First-principles data

- Ca2AsI [P3m1, no. 156]: PET-OMat-S+D3(BJ) (machine-learned potential) volume 33.3 Å³ per atom [experiment: Ca2AsI (R-3m): volume 31.10 Å³/atom (diffraction)]
- Zr2TiS3Se3 [R3, no. 146]: r²SCAN+D3(BJ) volume 22.9 Å³ per atom
- C4F6 [R-3m, no. 166]: rVV10 volume 13.3 Å³ per atom
- PtNi7 [P-6m2, no. 187]: PBEsol volume 11.1 Å³ per atom